Computed values

According to hybrid DFT (HSE06), SrMg2As2 in P-3m1 has a calculated smallest direct band-gap energy Eg,dir of 2.32 eV.

According to r²SCAN+U+rVV10, monoclinic Fe9Si12B3O40NH8 in Cm, #8 has a calculated smallest direct band-gap energy Eg,dir of 3.09 eV.

According to hybrid DFT (HSE06), rhombohedral Tm2CS in R-3m, #166 (remark: 4f levels left out) has a calculated smallest direct band-gap energy Eg,dir of 0.69 eV.

At the hybrid DFT (HSE06) level, hexagonal BaZrO3 (BZO) in P63/mmc, #194 shows a calculated smallest direct band-gap energy Eg,dir of 4.64 eV and a calculated band gap including spin-orbit coupling of 4.64 eV. As measured, BaZrO3 (cubic perovskite, Pm-3m) has a smallest direct gap of 4.86 eV (UV-visible transmittance) and a band gap of 4.76 eV (UV-visible transmittance).

According to HSE06+D3, triclinic Cs12As4Se11 in P1, #1 has a calculated smallest direct band-gap energy Eg,dir of 1.69 eV, a calculated band gap including spin-orbit coupling of 1.64 eV, a mass density of 4.34 g/cm3 and a ΔE vs. competing phases of 42 meV/atom.

At the hybrid DFT (HSE06) level, rhombohedral Al2Bi2Ca3O3 in R32, #155 shows a calculated smallest direct band-gap energy Eg,dir of 2.00 eV and a calculated band gap including spin-orbit coupling of 1.48 eV.

At the hybrid DFT (HSE06) level, SnTeO4F2 in P21/c shows a calculated smallest direct band-gap energy Eg,dir of 2.66 eV and a calculated band gap including spin-orbit coupling of 2.67 eV.

At the hybrid DFT (HSE06) level, hexagonal Nb3LaO6 in P-62m, #189 shows a calculated smallest direct band-gap energy Eg,dir of 2.23 eV.

At the hybrid DFT (HSE06) level, monoclinic TaTiRhMg2O8 in C2, #5 shows a calculated smallest direct band-gap energy Eg,dir of 3.42 eV, a mass density of 5.75 g/cm3 and a ΔE vs. competing phases of 54 meV/atom.

According to hybrid DFT (HSE06), rocksalt cadmium selenide has a calculated smallest direct band-gap energy Eg,dir of 1.91 eV and a calculated band gap including spin-orbit coupling of 0.27 eV. When CdSe (P63mc) is measured, the band gap is 1.74 eV (300 K). When CdSe (hexagonal, P63mc) is measured, the band gap is 1.7 eV.

At the hybrid DFT (HSE06) level, monoclinic MgSrTe2 in P21/c, #14 shows a calculated smallest direct band-gap energy Eg,dir of 2.70 eV and a calculated band gap including spin-orbit coupling of 2.51 eV.

At the hybrid DFT (HSE06) level, Ca2PaN3 in Cmcm shows a calculated smallest direct band-gap energy Eg,dir of 1.85 eV and a calculated band gap including spin-orbit coupling of 1.71 eV.

According to hybrid DFT (HSE06), In3TaSe4 in I-43m has a calculated smallest direct band-gap energy Eg,dir of 2.19 eV.

According to hybrid DFT (HSE06), rhombohedral PaInN2 in R-3m, #166 has a calculated smallest direct band-gap energy Eg,dir of 1.65 eV and a calculated band gap including spin-orbit coupling of 1.26 eV.

At the PBE0 level, tetragonal ZrSr2GeO6 in I4/m, #87 shows a calculated smallest direct band-gap energy Eg,dir of 6.83 eV, a calculated band gap including spin-orbit coupling of 6.80 eV, a mass density of 5.86 g/cm3 and a ΔE vs. competing phases of 24 meV/atom.

According to hybrid DFT (HSE06), BeCN2 in Pna21 has a calculated smallest direct band-gap energy Eg,dir of 7.18 eV, a mass density of 3.36 g/cm3 and a ΔE vs. competing phases of 94 meV/atom.

According to hybrid DFT (HSE06), tetragonal CuBaSeF in P4/nmm, #129 has a calculated smallest direct band-gap energy Eg,dir of 2.54 eV and a calculated band gap including spin-orbit coupling of 2.46 eV. Experiment gives CuBaSeF (P4/nmm) a band gap of 3.0 eV (298 K, bulk sample, undoped) and a band gap of 3.0 eV (P4/nmm, 298 K, bulk, undoped).

At the r²SCAN+rVV10 level, monoclinic AlInCdGeN4 in Pc, #7 shows a calculated smallest direct band-gap energy Eg,dir of 1.78 eV.

At the hybrid DFT (HSE06) level, monoclinic Ta3O6N in Cm, #8 shows a calculated smallest direct band-gap energy Eg,dir of 3.75 eV, a calculated band gap including spin-orbit coupling of 3.37 eV, a mass density of 7.92 g/cm3 and a ΔE vs. competing phases of -5 meV/atom.

According to hybrid DFT (HSE06), hexagonal CaSiTeO6 in P-6c2, #188 has a calculated smallest direct band-gap energy Eg,dir of 5.64 eV.

According to hybrid DFT (HSE06), Al4Cr10O21 in R3 has a calculated smallest direct band-gap energy Eg,dir of 4.79 eV, a mass density of 4.92 g/cm3 and a ΔE vs. competing phases of 12 meV/atom.

According to hybrid DFT (HSE06), triclinic Ga2Si3O9 in P-1, #2 has a calculated smallest direct band-gap energy Eg,dir of 5.80 eV.

According to hybrid DFT (HSE06), GaVO4 in C2221 has a calculated smallest direct band-gap energy Eg,dir of 5.04 eV.

According to DFT (r2SCAN), monoclinic Sn5Mg2Se12 in P2/m, #10 has a calculated smallest direct band-gap energy Eg,dir of 0.90 eV.